magnesium sulfide in P4_2/mnm / DFT-r2SCAN / volume: 23.5 Å^3/atom [observed: MgS (Fm-3m): volume = 17.61 Å³/atom (diffraction)]
Ag7HgZrTa7O24 in R3 / r2SCANh / volume: 12.2 Å^3/atom
TlSbTeSe in R3m / DFT-r2SCAN / volume: 31.7 Å^3/atom
LiPd2Be15 in R-3m / DFT-r2SCAN / volume: 9.1 Å^3/atom
NiPd3O4 in Pnnm / r2SCAN+U / volume: 12.1 Å^3/atom
Cr2Mn3As3 in I4/mmm / DFT-r2SCAN / volume: 16.9 Å^3/atom
barium metatantalate in P4/mmm / DFT-r2SCAN / volume: 14.1 Å^3/atom
Mg9HfV3O14 in Pm / r2SCAN+U / volume: 10.0 Å^3/atom
Sn4GeSbI in F222 / DFT-r2SCAN / volume: 33.1 Å^3/atom
LiMg2AlS4 in I-4 / DFT-r2SCAN / volume: 21.1 Å^3/atom
TlAlTe2 in I-42d / HSE06+D3 / volume: 33.0 Å^3/atom
Ti4NbN5 in C2/m / DFT-r2SCAN / volume: 9.7 Å^3/atom
CsCuO in I4_1/acd / r2SCAN+U / volume: 25.3 Å^3/atom [observed: CsCuO (Ama2): volume = 25.60 Å³/atom (diffraction)]
RaPo in Fm-3m / DFT-r2SCAN / volume: 50.8 Å^3/atom
Si4TeS2 in Pmn21 / r2SCAN+rVV10 / volume: 23.7 Å^3/atom
Ca2AgNi2V2O8(AsO4) in P21/c / r2SCAN+U / volume: 12.4 Å^3/atom
CaAl4ON4 in R3m / DFT-r2SCAN / volume: 11.1 Å^3/atom
tetragonal dimolybdenum nitride / DFT-r2SCAN / volume: 12.0 Å^3/atom [observed: volume = 11.76 Å³/atom (diffraction)]
Sc3SiB5 in P-62m / r2SCAN+rVV10 / volume: 11.0 Å^3/atom
Sn13Ge4 in Fd-3m / DFT-r2SCAN / volume: 36.9 Å^3/atom
SrTe3O8 in P42/m / DFT-r2SCAN / volume: 13.3 Å^3/atom [observed: volume = 13.15 Å³/atom (295 K, diffraction)]
Ta2NbRh in Fm-3m / revTPSS / volume: 16.4 Å^3/atom
Mg3CdTe8 in R-3 / HSEsol / volume: 28.8 Å^3/atom
Na2AlTaO5 in Pnma / DFT-r2SCAN / volume: 12.0 Å^3/atom